* ClHNa2, film with its surfaces parallel to the (11-20) planes, film thickness ~7 Å, {110}-oriented with respect to the parent cubic axes, I in place of the outermost Cl: DFT-PBE ionization energy 5.3 eV
* Cu, (001) facet, thickness t = 10.7 Å: DFT-PBEsol WF 4.6 eV [experiment: work function = 4.59 eV (fcc, single crystal, (001) face)]
* CNNbTa [R3m, no. 160], point defect V(Ta)^0, relative to the pure elements, supercell of 28 atoms: DFT-PBE formation energy E_f 1.9 eV
* Hf4Nb2C3N3 [Pm], neutral Nb vacancy (next to 4 C and 2 N), 24-atom cell: DFT-PBEsol mean outward NN displacement Δr around the defect 0.068 Å, largest host-atom relaxation distance 0.098 Å
* ordered Ge0.5Si0.5O2 [P2_12_12, no. 18]: HSE06@PBE theoretical band-gap energy 4.8 eV
* PbTi2SnO6 [P4mm], F substituting for O (1-fold site), 16.7% F: AM05+U total spin magnetic moment of the cell 1 Bohr magnetons, largest single-site spin moment (m_max) 0.930 Bohr magnetons
* PbS2Sn, isolated sheet: DFT-r2SCAN (remark: doubtful) E_vac − E_CBM 2.3 eV
* Si2CGe [R3m]: PBE+D3(BJ) formation energy 0.4 eV/atom
* TaNbW2Se8 [P-6m2], neutral W vacancy, 36-atom cell, from the pure elements: SevenNet-l3i5 (machine-learned potential) (remark: doubtful: it includes the strain energy of another functional's geometry) formation energy E_f 3.0 eV
* MgO2Pb [P4/nmm, no. 129]: DFT-PBEsol formation energy -1.8 eV/atom
* MgNa2Pb [P6_3/mmc, no. 194]: r²SCAN+SOC theoretical band-gap energy 0.0 eV [experiment: band gap = 0 eV (metallic, no gap)]
* AsGa2InSb2 [P3m1, no. 156], point defect Sn(Sb) (next to 1 Ga and 3 In), 1 of 8 replaced: DFT-r2SCAN (remark: doubtful: it includes the strain energy of another functional's geometry) substitution energy E_sub 0.7 eV
* ordered Ga0.5Al0.5Te [P3m1, no. 156], isolated sheet, 2 monolayers: PBE+D3 (remark: doubtful) ionization energy 4.5 eV
* MgSb2O6 [P42/mnm]: DFT (LDA) theoretical band-gap energy 1.3 eV [experiment: band gap = 4.05 eV (powder, UV-vis diffuse reflectance)]
* ordered W0.5Mo0.5STe [P3m1, no. 156], point defect As(Te) (next to 3 W), 1 of 8 replaced: PBE+D3(BJ) substitution energy E_sub 0.4 eV
* rosiaite (O6PbSb2), point defect V(O)^0, supercell of 27 atoms: DFT-r2SCAN mean outward NN displacement Δr around the defect -0.053 Å, largest host-atom relaxation distance 0.279 Å